1. Ca2O7V2 (space group No. 12): HSE theoretical band gap 4.78 eV; vs measured: Ca2O7V2 (P-1): band gap 2.67 eV (powder, UV-visible absorption edge)
2. AgLaO2 (space group No. 13): HSE theoretical band gap 3.00 eV
3. Sm6Ni15Sb10 (space group P63/m): r2SCAN+rVV10 (remark: 4f levels left out) theoretical band gap 0.00 eV
4. Dy2O4Sr (space group No. 62): r²SCAN (remark: 4f levels left out) theoretical band gap 4.23 eV
5. Mg7NiO8 (space group P4/nmm): r2SCAN+U theoretical band gap 3.80 eV
6. BaHg3O12Ti4 (space group No. 204): r2SCANh theoretical band gap 2.79 eV
7. Ca6La6ScGa6Al6Hf6SbO48 (space group P1): r²SCAN theoretical band gap 3.25 eV
8. LaGd4Y3O8Te2F4 (space group P4mm): HSE theoretical band gap 2.00 eV